DFT results

Compound  Space group  System  Method  Volume [A^3/atom]  observed
Cs6Cu3Cl10  P1  -  r²SCAN+rVV10  28.8  -
TcLiNaO$_4$  #74  -  r2SCAN  11.9  -
MgCuAcS$_3$  #63  -  HSEsol  20.7  -
Zn$_3$Pd$_2$Na  #191  -  r2SCAN  17.1  -
Cd$_2$BaSb$_2$  #164  -  HSEsol  31.4  -
Mo$_3$CsO$_8$  #164  -  r²SCAN+U  19.8  -
WNaF$_7$  #8  -  r2SCAN  14.0  -
NaMn2Ge2  I4/mmm  -  r2SCAN  18.8  -
Au$_2$SrO$_2$  #141  -  PBE  18.2  -
Co$_2$LaAs$_2$  #139  spin polarization neglected  r2SCAN  17.4  Co2LaAs2 (I4/mmm): volume 17.21 Å³/atom (298 K, diffraction)
Mg3Cd2S5  C2  -  r²SCANh  23.6  -
Ga$_2$Ni$_5$Lu$_{12}$  #44  -  r2SCAN  22.0  -
LuBi(BO3)2  P21  -  r2SCAN  11.6  -
TiVAl6  P4/mmm  -  PBE  15.3  -
GdMnAu2  Fm-3m  -  r2SCAN  20.5  -
Hg$_7$O$_6$Cl$_2$  #2  -  r²SCAN+D4  18.9  -
TaHgS$_2$  #194  -  r2SCAN  22.6  -
Ga$_2$Mg$_3$Y$_3$Si  #174  -  r2SCAN  22.1  -
Al$_{11}$Mn$_4$  #2  -  PBE  14.1  volume 14.45 Å³/atom (diffraction)
lutetium oxyiodide  #129  -  vdW-DF-cx  22.3  volume 22.80 Å³/atom (293 K, diffraction)
Ga$_3$NiSc$_2$  #194  -  r2SCAN  16.1  -
Si$_2$AsH$_7$  #36  -  r²SCAN+D4  14.5  -
Ba$_2$SeI$_2$  #62  -  r2SCAN  40.8  -
dolomite-type barium titanium borate  -  -  HSE06  12.1  volume 11.92 Å³/atom (diffraction)